Simulation summary

We ran PET-OMAD-S (machine-learned potential) on Cs2SiS3 in C2/m (-2.25% uniaxial strain along [010]) and found that its volume is 31.9 Å³/atom.
We ran PET-MAD-S 1.6 (machine-learned potential) on cubic BaSnO3 in Pm-3m and found that its volume is 14.1 Å³/atom. Experimentally, it has a volume of 13.87 Å³/atom (diffraction).
We ran DFT (r2SCAN) on MoB3 in R-3m and found that its formation energy is -0.33 eV/atom.
When Au6Ag in P4/mmm is calculated with DFT (PBEsol), the lowest optical phonon at the zone centre (negative if imaginary) is 53.50 cm⁻¹, the resistivity from phonons at 300 K (in the basal plane) is 5.014 μΩ cm, the resistivity from phonons at 300 K (along c) is 5.481 μΩ cm, the electron-phonon coupling constant λ is 0.155 and the electrons' mean free path at 300 K is 31.72 nm.